Computed values

MoPt<sub>2</sub>Cu in P4/mmm, no. 123 by EAM (force field) → bulk modulus B 195 GPa
Pd<sub>2</sub>Al in Cmc2<sub>1</sub>, no. 36 by r2SCAN-L → average volume per atom 15.2 Å3/atom
CdNbNi<sub>2</sub> in P4/mmm, no. 123, in the unit cell of CdNbPt<sub>2</sub> by DFT-r2SCAN (remark: doubtful) → average electron speed at the Fermi level 3.696 10⁵ m/s
K<sub>2</sub>Lu<sub>4</sub>TaNbO<sub>12</sub> in Cm, no. 8 by r2SCAN+D3(BJ) (remark: doubtful: it includes the strain energy of another functional's geometry) → excess enthalpy over a mechanical mixture of C2/m KLu<sub>2</sub>NbO<sub>6</sub> and C2/m KLu<sub>2</sub>TaO<sub>6</sub> 0.001 meV/atom
V<sub>2</sub>MoCo<sub>9</sub> in P-3m1, no. 164 by DFT-HSE06 → computed energy gap 0.00 eV
alpha-AgGaO2 in R-3m, -1% uniaxial strain along [0001] by DFT-r2SCAN → average Poisson strain 0.236 %
PdCuSc<sub>2</sub> in Fm-3m, no. 225 by PET-OMAD-S (machine-learned potential) → ΔE<sub>f</sub> -0.60 eV/atom
VZnGa2 in P4/mmm by DFT-HSE06 → bulk modulus B 97 GPa
Zr2S in P63/mmc, -1.5% uniaxial strain along [0001] by GFN1-xTB (tight binding) → lowest optical-branch frequency at the BZ center (negative for an imaginary mode) 41.72 1/cm
GeSi<sub>4</sub> in I-4m2, no. 119 by PET-OMat-S (machine-learned potential) (remark: without LO-TO splitting) → highest phonon wavenumber at q = 0 (without LO–TO splitting) 491 1/cm
Sc<sub>2</sub>AlO in P6<sub>3</sub>/mmc, no. 194 by DFT-PBEsol → D(E) averaged from about 0.2 eV below to about 0.2 eV above E<sub>F</sub> 0.371 states/eV per atom, shear modulus (VRH average) 82.43 GPa, Hill-averaged Young's modulus 199.3 GPa, stiffness matrix element C11 211.7 GPa, stiffness matrix element C12 51.99 GPa, stiffness matrix element C13 69.95 GPa
SrIrGe2 in R-3m, +0.75% biaxial strain in the (0001) plane by HSE12s → average volume per atom 21.3 Å3/atom
orthorhombic SnS in Pnma, no. 62, (100) biaxial strain, ε = -1% by PET-OMAD-S (machine-learned potential) (remark: doubtful: it relaxed to a cell whose proportions differ from the given one's by over 8%) → average volume per atom 23.0 Å3/atom; vs lab value: unstrained SnS (Pnma): volume 24.31 Å³/atom (diffraction)
TaPd<sub>5</sub> in Cmmm, no. 65 by HSE12s+SOC → computed energy gap 0.00 eV
Na<sub>4</sub>AgCl<sub>5</sub> in R-3m, no. 166 by DFT-r2SCAN → static k value 6.4
Na2AgScCl6 in R-3 by DFT (LDA) → directional harmonic mean hole mass ⟨1/m<sub>h</sub>*⟩⁻¹ 1.336 m₀, excess enthalpy over a mechanical mixture of R-3 Na<sub>3</sub>ScCl<sub>6</sub> and R-3 Ag<sub>3</sub>ScCl<sub>6</sub> 1.142 meV/atom
CsSr2O6I in R3 by SevenNet-0 (machine-learned potential) → average volume per atom 18.4 Å3/atom
Mn3Pt in P63/mmc, on the lattice of Mn3Pb by DFT-r2SCAN (remark: without LO-TO splitting) → highest phonon wavenumber at q = 0 (without LO–TO splitting) 199 1/cm
Ni<sub>5</sub>Al in Cmmm, no. 65, -4.5% uniaxial deformation along [001] by DFT-r2SCAN → net magnetic moment μ 0.34 μ_B/atom
BaNiCu<sub>2</sub> in R3m, no. 160 by AM05 → D(E) averaged from about 0.2 eV below to about 0.2 eV above E<sub>F</sub> 0.556 states/eV per atom, average electron speed at the Fermi level 4.741 10⁵ m/s
NaCl-type GaN, -2% uniaxial deformation along [001] by GFN1-xTB (tight binding) → average volume per atom 10.9 Å3/atom; vs lab value: unstrained GaN (P63mc): volume 11.52 Å³/atom (diffraction)
Li<sub>2</sub>MgGa in Fm-3m, no. 225 by DFT-HSE06 → ΔE<sub>f</sub> -0.21 eV/atom
PtCu in Pm-3m, no. 221 by DFT-r2SCAN → D(E) averaged from about 0.2 eV below to about 0.2 eV above E<sub>F</sub> 1.207 states/eV per atom, average electron speed at the Fermi level 3.035 10⁵ m/s
LiIrS2 in R-3m by DFT-HSE06 → average volume per atom 16.0 Å3/atom